crystal & symmetry & system & theory & remark & result & observed \\
\hline
MgZn$_{2}$P$_{2}$ & P$\bar{3}$m1, No. 164 & - & r²SCAN & - & reciprocal of the direction-averaged inverse hole effective mass 0.316 mₑ & - \\
wolframite-type gallium tantalate & - & substitutional H on the O site (HO) (next to 2 Ga and 1 Ta), site fraction 1/16 & r²SCAN & - & calculated maximum gap around the Fermi energy 3.211 eV; calculated HOMO-LUMO gap 0.540 eV & undoped GaTaO4 (P2/c): band gap = 4.61 eV (powder, diffuse reflectance) \\
ordered Zr$_{0.75}$Ti$_{0.25}$N & I4/mmm, No. 139 & (100) face, thickness t = 4.5 Å & HSE & - & work function Φ 2.4 eV & - \\
Hg$_{2}$Zn$_{3}$S$_{2}$Te$_{3}$ & Imm2, No. 44 & (010) face, thickness t = 8.5 Å & r²SCAN & - & electron affinity (EA) 4.1 eV & - \\
ZrNiInSe$_{3}$ & Cmcm, No. 63 & neutral antisite Ni on the Zr sublattice (NiZr), 36-atom host supercell, chemical potentials taken from the elemental phases & r²SCAN+rVV10 & - & formation energy E$_{f}$ 4.6 eV & - \\
In4SiGeS10 & P1 & - & PET-OMat-S (machine-learned potential) & - & shear modulus (VRH average) 10.98 GPa; aggregate Young's modulus Y (VRH) 27.06 GPa; maximum zone-centre phonon frequency ω$_{max}$ of the modelled cell 553.1 cm-1; In$_{2}$GeS$_{5}$–In$_{2}$SiS$_{5}$ mixing energy (P1 endmembers as reference) 0.090 meV/atom; ν$_{VRH}$ 0.233; aggregate compressional wave velocity V$_{P}$ 3.178 km s⁻¹ & - \\
Sr$_{2}$CuSi & R3m, No. 160 & substitutional K on the Sr site (KSr) (site 2 of 2), site fraction 1/26 & HSE & - & substitutional energy 1.0 eV & - \\
Y$_{2}$IrNi & Fm$\bar{3}$m, No. 225 & - & optB88-vdW & - & near-Fermi-level density of states (DOS, window half-width ≈ 0.4 eV) 0.545 states/eV per atom & - \\
ordered Mg$_{0.5}$Hg$_{0.5}$Te & C2/c, No. 15 & - & GGA-PBEsol & - & shear modulus (VRH average) 10.67 GPa; aggregate Young's modulus Y (VRH) 27.03 GPa; ν$_{VRH}$ 0.267 & - \\
Sc$_{4}$N$_{2}$Te$_{3}$ & Pnma, No. 62 & - & GGA-PBEsol & - & E$_{f}$ -1.5 eV atom⁻¹ & - \\
ZnSiSbAs & I2$_{1}$2$_{1}$2$_{1}$, No. 24 & - & r²SCAN & - & calculated band gap E$_{g}$ 0.7 eV & - \\
Li$_{2}$LaBiSe$_{4}$ & P2/m, No. 10 & substitutional Sb on the Se site (SbSe) (next to 2 Bi, 1 La and 3 Li), site fraction 1/16 & HSE & - & calculated maximum gap around the Fermi energy 0.539 eV; calculated HOMO-LUMO gap 0.000 eV & - \\
GaAl$_{4}$AsSb$_{4}$ & R3m, No. 160 & - & PBEsol+D3(BJ) & doubtful: it includes the strain energy of another functional's geometry & E$_{f}$ -0.1 eV atom⁻¹ & - \\
CaIr$_{2}$SiGe & P4/nmm, No. 129 & (100) face, thickness t = 6.2 Å & LDA & - & work function Φ 4.4 eV & - \\
Hf$_{2}$Ta$_{3}$Nb$_{2}$C$_{7}$ & R$\bar{3}$m, No. 166 & substitutional Zr on the Ta site (ZrTa) (site 1 of 2), doped with 11.1% zirconium & r²SCAN & - & length of lattice vector a 3.200 angstrom; lattice constant c 54.87 angstrom; average distance from the dopant site to its 6 nearest neighbors 2.291 angstrom; ΔV$_{atom}$/V$_{atom}$ 0.707 % & - \\
IrPdPtAgO$_{6}$ & R3, No. 146 & - & LDA & doubtful: it includes the strain energy of another functional's geometry & E$_{f}$ -0.7 eV atom⁻¹ & - \\